Pd3P2S8 (space group P-3m1) by DFT-LDA → computed band gap 1.34 eV [experimental value: band gap = 2.2 eV]
ordered Ba0.5Sr0.5Cl2 (space group P4/mmm) by DFT-LDA → elastic constant C33 78.98 GPa, elastic constant C44 12.37 GPa, Poisson's ratio (Hill average) 0.350, longitudinal speed of sound in a polycrystal 4.353 km/s, transverse speed of sound in a polycrystal 2.092 km/s, elastic Debye temperature 231.0 K
h-BN (space group P63/mmc), +1.6% uniaxial strain along [11-20], other dimensions held by GW (G0W0 from PBE) → computed band gap 4.97 eV [experimental value: unstrained BN (hexagonal, P63/mmc): band gap = 6.4 eV (approximate)]
Ta5P6 (space group P63/mcm), +3% uniaxial strain along [11-20] by PET-OMat-S (machine-learned potential) → energy relative to the unstrained cell 5.812 meV/atom, uniaxial stress, positive in tension 3.704 GPa